Computed values

1. Mn4Nb2O9 (P-3c1): r2SCAN, with HSE06's ε∞ ε_s 18.8; vs measured: static permittivity 16 (at microwave frequency)
2. rocksalt CsF (Fm-3m): PBE0 ε_s 10.1; vs measured: static permittivity 8.08 (293 K)
3. double perovskite Ca2InNbO6: r2SCANh ε_s 25.9; vs measured: Ca(In0.5Nb0.5)O3 (alloy, perovskite): static permittivity 30 (ceramic, microwave frequency)
4. trirutile ZnTa2O6: HSE06 ε_s 38.7; vs measured: ZnTa2O6 (Pbcn): static permittivity 38 (ceramic, microwave frequency)
5. greenockite (CdS): r2SCAN+rVV10 ε_s 8.8; vs measured: static permittivity 8.9 (hexagonal, single crystal)
6. trigonal Se (P3221): r²SCAN ε_s 8.7; vs measured: static permittivity 8.5 (hexagonal, 300 K)
7. baghdadite (Ca3ZrSi2O9): HSE06+D3 ε_s 11.0; vs measured: static permittivity 10.6 (ceramic, at microwave frequency)
8. zincospiroffite (Zn2Te3O8): B3LYP (remark: it relaxed far from the starting structure) ε_s 12.5; vs measured: static permittivity 16.2 (polycrystal, microwave measurement)
9. Ba2TbNbO6 (I4/m): BLYP ε_s 59.7; vs measured: Ba(Tb0.5Nb0.5)O3 (alloy): static permittivity 39 (ceramic, microwave frequency)
10. InBr (Cmcm): HSE06+D3 ε_s 37.2; vs measured: static permittivity 34.7
11. rocksalt RbI: r2SCAN+rVV10 ε_s 4.6; vs measured: static permittivity 5 (NaCl type)
12. double perovskite Ba2MgWO6 (Fm-3m): revPBE+D3 ε_s 22.0; vs measured: static permittivity 20 (perovskite, ceramic, microwave frequency)
13. magnesite (MgCO3) (R-3c): r²SCAN ε_s 6.5; vs measured: static permittivity 8.1 (291 K, at 200 kHz)
14. chalcopyrite CdSiAs2 (I-42d): RPBE ε_s 17.5
15. BaTi4O9 (Pmmn): r2SCAN+rVV10 ε_s 42.7; vs measured: static permittivity 40 (ceramic, approximate, microwave frequency)
16. BaLa2ZnO5 (I4/mcm): HSE06+D3 ε_s 26.9; vs measured: static permittivity 20.3 (polycrystal, microwave dielectric measurement)
17. scheelite-type CaMoO4: PBEsol ε_s 11.9; vs measured: static permittivity 9.5 (ceramic, microwave frequency, sintered with Y2O3-Li2O aid)
18. rhombohedral KIO3 (R3m): HSE06 ε_s 9.1; vs measured: KIO3 (P1): static permittivity 16.85 (298 K, at 2 MHz)
19. TbPO4 (I41/amd): r2SCAN+D4 ε_s 8.3; vs measured: static permittivity 8.5 (ceramic, microwave frequency)
20. double perovskite Sr2YTaO6: HSE06+D3 ε_s 23.8; vs measured: Sr(Y0.5Ta0.5)O3 (alloy, perovskite): static permittivity 28 (ceramic, microwave frequency)
21. monoclinic double perovskite Sr2YNbO6: BLYP ε_s 38.8; vs measured: static permittivity 32 (ceramic, microwave frequency)
22. Bi2MoO6 (P21/c): RPBE (remark: it relaxed far from the starting structure) ε_s 23.4
23. NaCl: r2SCAN+D4 ε_s 5.4; vs measured: static permittivity 5.62 (rock-salt)
24. ZnMoO4 (P-1): HSEsol ε_s 8.5; vs measured: static permittivity 8.67 (ceramic, microwave frequency)
25. wulfenite (PbMoO4) (I41/a): HSEsol ε_s 29.7; vs measured: static permittivity 40.6 (tetragonal, along c)
26. ZnTe: PBEsol ε_s 11.5; vs measured: static permittivity 10.3 (zincblende)
27. CaNb2O6 (Pbcn): BLYP ε_s 21.8; vs measured: static permittivity 22.8 (298 K, component 11, at 5-500 kHz)
28. Ba2ZnWO6 (Fm-3m): revPBE+D3 ε_s 34.2; vs measured: static permittivity 28.1 (ceramic, at 8 GHz, sintered at 1340 C)
29. YVO4 (I41/amd): B3LYP ε_s 11.7; vs measured: static permittivity 9.9 (polycrystal, microwave dielectric measurement)
30. BaEr2CuO5 (Pnma): r2SCAN, with PBEsol+U's ε∞ ε_s 17.9; vs measured: static permittivity 13.5 (ceramic, microwave frequency)
31. cubic BaSnO3 (Pm-3m): HSEsol ε_s 18.4; vs measured: static permittivity 20 (perovskite, ceramic)
32. chalcopyrite CuGaS2: PBE ε_s 11.5; vs measured: static permittivity 7.6